Calculated properties

We ran PET-OMat-S (machine-learned potential) on Ti4NiP (space group P4/mcc) and found that its cell volume per atom is 15 Å^3/atom.
We ran MACE-MPA-0 (machine-learned potential) on Sb2RuFeO6 (space group Pmm2) and found that its cell volume per atom is 14 Å^3/atom.
When trigonal Ta5MoC3N3 (space group P3m1) (+1% [11-20] uniaxial strain) is calculated with PET-OMat-S (machine-learned potential), the cell volume per atom is 11 Å^3/atom.
We ran PET-OMAD-S+D3(BJ) (machine-learned potential) on orthorhombic sodium metatantalate (space group Pnma) (P = 4 GPa) and found that its cell volume per atom is 11 Å^3/atom. In the lab, NaTaO3 (Pnma) at ambient pressure shows a volume of 11.74 Å³/atom (diffraction).
We ran DFT-LDA on orthorhombic TaW2MoS8 (space group Pmm2) and found that its cell volume per atom is 17 Å^3/atom.
When hexagonal SnReS4 (space group P-6m2) (P = 1 GPa) is calculated with r2SCAN+rVV10, the cell volume per atom is 20 Å^3/atom.
We ran MACE-MPA-0 (machine-learned potential) on cubic BaSrHfZrO6 (space group F-43m) and found that its cell volume per atom is 15 Å^3/atom.
When Ba2Zr2V3O12 (space group R-3) is calculated with PET-OMat-S (machine-learned potential), the cell volume per atom is 13 Å^3/atom.
We ran PET-OMat-S (machine-learned potential) on Fe2TiO5 (space group Cmc21) (-1.5% uniaxial strain along [100]) and found that its cell volume per atom is 12 Å^3/atom. Experimentally, unstrained Fe2TiO5 (C2/c) has a volume of 10.43 Å³/atom (diffraction).
When monoclinic PdTa2P3F3 (space group Cm) is calculated with DFT-LDA, the cell volume per atom is 15 Å^3/atom.
When orthorhombic ThCoGa4 (space group Cmcm) (-1.5% [001] uniaxial strain) is calculated with DFT (PBEsol), the cell volume per atom is 17 Å^3/atom.
We ran DFT-LDA on orthorhombic BaSrTi2O6 (BST 50/50) (space group Amm2) and found that its cell volume per atom is 12 Å^3/atom.
When KLaTi2O6 (space group Amm2) (at 4 GPa) is calculated with DFT (PBE), the cell volume per atom is 12 Å^3/atom.
When orthorhombic PbAl2HfO6 (space group Imm2) is calculated with MACE-MPA-0+D3(BJ) (machine-learned potential), the cell volume per atom is 11 Å^3/atom.
We ran EAM (force field) on tetragonal Mo2CuNiAl8 (space group P4/mmm) and found that its cell volume per atom is 20 Å^3/atom.
When trigonal BiBr3 (bismuth(III) bromide) (space group P-3) is calculated with PBE+D3(BJ), the cell volume per atom is 38 Å^3/atom. Experiment gives BiBr3 (C2/m) a volume of 36.37 Å³/atom (diffraction).
When orthorhombic Li2Pt5Zn5 (space group Cmm2) ((001)-plane biaxial strain: -1%) is calculated with DFT (PBEsol), the cell volume per atom is 16 Å^3/atom.
When orthorhombic Hf2ZrNbO8 (space group Pmm2) ((001)-plane biaxial strain: -1%) is calculated with PET-OMAD-S (machine-learned potential), the cell volume per atom is 11 Å^3/atom.
When hexagonal gadolinium sesquioxide (space group P-3m1) ((0001)-plane biaxial strain: -0.5%) is calculated with DFT (PBEsol), the cell volume per atom is 14 Å^3/atom. In the lab, unstrained Gd2O3 (Ia-3) shows a volume of 15.70 Å³/atom (diffraction).
When rutile (titanium(IV) oxide) (P = 4.5 GPa) is calculated with PET-MAD-S 1.6 (machine-learned potential), the cell volume per atom is 10 Å^3/atom. As measured, TiO2 (P42/mnm) at ambient pressure has a volume of 10.38 Å³/atom (diffraction).
When tetragonal Ba2TiSnO6 (space group P4/mmm) ((001)-plane biaxial strain: +4.5%) is calculated with PET-OMat-S (machine-learned potential), the cell volume per atom is 15 Å^3/atom.
When tetragonal FePtNi6 (space group P4/mmm) is calculated with PET-OMat-S (machine-learned potential), the cell volume per atom is 12 Å^3/atom.
We ran r2SCAN meta-GGA on wurtzite boron monophosphide (P = 7.5 GPa) and found that its cell volume per atom is 11 Å^3/atom. As measured, BP (F-43m) at ambient pressure has a volume of 11.68 Å³/atom (diffraction).
When tetragonal Pt5InP (space group P4/mmm) is calculated with PET-MAD-S 1.6 (machine-learned potential), the cell volume per atom is 16 Å^3/atom.
We ran SevenNet-0 (machine-learned potential) on tetragonal RbScCuN2 (space group P-4m2) and found that its cell volume per atom is 19 Å^3/atom.
We ran PET-OMat-S (machine-learned potential) on CdZnS2 (space group P3m1) and found that its cell volume per atom is 23 Å^3/atom.
When trigonal CdZnTe2 (space group P3m1) is calculated with bond-order (force field), the cell volume per atom is 31 Å^3/atom.
We ran DFT (PBEsol) on ZrTiO4 (space group P2/c) (+1.2% biaxial strain in the (001) plane) and found that its cell volume per atom is 13 Å^3/atom.
When orthorhombic PtCuAsS2 (space group Cmc2_1) (-2.4% [010] uniaxial strain) is calculated with r2SCAN meta-GGA, the cell volume per atom is 17 Å^3/atom. In the lab, unstrained PtCuAsS2 (Cmc21) shows a volume of 17.45 Å³/atom (diffraction).
When orthorhombic In3Sn (space group Cmmm) ((010)-plane biaxial strain: +1.5%) is calculated with DFT-LDA, the cell volume per atom is 25 Å^3/atom.
We ran MACE-MPA-0 (machine-learned potential) on FeCoNi2 (space group Fm-3m) and found that its cell volume per atom is 11 Å^3/atom.
We ran PBE+U on tetragonal KLaV2O7 (space group P4/mmm) and found that its cell volume per atom is 14 Å^3/atom.